Calculated properties

DFT-PBE gives Al3BN4 (space group P3m1) (at 2 GPa) an average volume per atom of 9 Å³/atom.

PET-OMat-S (machine-learned potential) gives Ru4AlGaO8 (space group F-43m) a bulk elastic modulus of 191 GPa.

DFT-PBE predicts that AlGaPAs (space group C2) (remark: doubtful: it includes the strain energy of another functional's geometry) has a ΔEf of -0.5 eV/atom.

r2SCAN+D3(BJ) gives Al a C44 of 54.96 GPa, a Hill-averaged Poisson ratio of 0.283, a longitudinal sound speed in the polycrystalline material of 7.543 km/s, a transverse sound velocity vt of the polycrystalline aggregate of 4.153 km/s and an elastic Debye temperature θD of 551.7 K. In the lab, it shows a C44 of 28 GPa (fcc, single crystal, 300 K, literature measurements), a Poisson's ratio of 0.33 (cast), a longitudinal speed of sound of 6300 m/s (293 K), a transverse speed of sound of 3.04 km/s (298 K) and a Debye temperature of 428 K (referred to 0 K).

DFT (r2SCAN) predicts that Co2NiAl4 (space group Cm) has a ΔEf of -0.4 eV/atom.

DFT-PBE gives Li2CdGeSe4 (space group I-42m) an average volume per atom of 25 Å³/atom.

DFT (LDA) gives VReSe4 (space group P-6m2) a density of states within about 0.2 eV of the Fermi energy of 0.946 states/eV per atom, a highest spin moment of any atom of 0.000 Bohr magnetons and a spin polarization near EF of 7.70 %.

DFT-PBE predicts that TiW (space group Cmmm) (-2% biaxial strain in the (001) plane) has a density of states within about 0.2 eV of the Fermi energy of 1.440 states/eV per atom, an average vF of 3.964 10⁵ m/s, an E_strained − E_unstrained of 13.13 meV per atom and a half-trace of the in-plane stress tensor (compression negative) of -6.763 GPa.

DFT-PBEsol gives Hf2ZrTiO8 (space group Pmm2) a calculated energy band gap of 2.7 eV.

rev-vdW-DF2 predicts that SnPt2Sb2Te6 (space group R3m) (biaxially strained by -3% in the (0001) plane, cell otherwise fixed) has a mean distance to the closest neighbouring atom of 2.886 Å, a shortest Te nearest-neighbour distance of 2.667 Å and a longest center-to-vertex distance in the Te coordination polyhedron of 3.175 Å.

DFT (r2SCAN) gives elpasolite Cs2LiYCl6 (space group Fm-3m) (+2% uniaxial strain along [110]) a minimum optical phonon frequency ω_min at the Γ point (imaginary modes negative) of 40.42 cm⁻¹, an average high-frequency dielectric constant of 2.791 and a polarization-averaged long-wavelength refractive index of 1.671. Measurements on unstrained Cs2LiYCl6 (Fm-3m) find a refractive index of 1.81 (at 305 nm).

PET-MAD-S 1.6 (machine-learned potential) predicts that TiWO5 (space group I4mm) (remark: without LO-TO splitting) has a highest phonon wavenumber at q = 0 (without LO–TO splitting) of 1023 cm⁻¹.

DFT-PBE gives Hg3Zn5S8 (space group P3m1) an electron effective mass m* of 0.09 m_e.

PET-MAD-S 1.6 (machine-learned potential) gives ZrMoC (space group P31m) an average volume per atom of 14 Å³/atom.

DFT (LDA) gives NaFeO2 (space group R-3m) (spins ferromagnetic) a net magnetization of 0.2 Bohr magnetons per atom.

DFT-PBE predicts that HfMoO5 (space group Pm) (ε_[100] = -4.5%, uniaxial) has an E_strained − E_unstrained of 12.20 meV per atom and a σ_uniaxial (tensile > 0) of -5.375 GPa.